{"formula": "Ga5Sb3Te3", "sg": "Pmm2", "xc": "HSE06 hybrid DFT", "computed minimum direct band gap [eV]": 0.775}
{"formula": "HgSc4As4S", "sg": "R3m", "xc": "HSE06 hybrid DFT", "computed minimum direct band gap [eV]": 2.308, "mh* (harmonic average over directions) [m_0]": 2.432}
{"formula": "BaZrN2", "sg": "P4/nmm", "case": "at a pressure of 16 GPa", "xc": "rSCAN", "computed minimum direct band gap [eV]": 1.286, "experiment": "BaZrN2 (P4/nmm) at ambient pressure: smallest direct gap = 1.99 eV (298 K, diffuse reflectance)"}
{"formula": "In3AlSb4", "sg": "Pm", "case": "in the Ga3AlSb4 lattice", "xc": "r2SCAN+D3(BJ)", "computed minimum direct band gap [eV]": 0.967}
{"formula": "Hf2TiSnC4", "sg": "P3m1", "xc": "HSE06 hybrid DFT", "computed minimum direct band gap [eV]": 1.876, "mh* (harmonic average over directions) [m_0]": 0.479}
{"formula": "Au2Ga2S3Se", "sg": "C2", "case": "in the Ag2Ga2S3Se lattice", "xc": "r2SCAN meta-GGA", "computed minimum direct band gap [eV]": 1.849}
{"formula": "Zn2SSe", "sg": "P3m1", "case": "(0001) biaxial strain, ε = -0.5%", "xc": "DD-RSH-CAM", "computed minimum direct band gap [eV]": 3.140}
{"formula": "CaMgBiH", "sg": "P4/nmm", "xc": "HSE06 hybrid DFT", "computed minimum direct band gap [eV]": 1.290}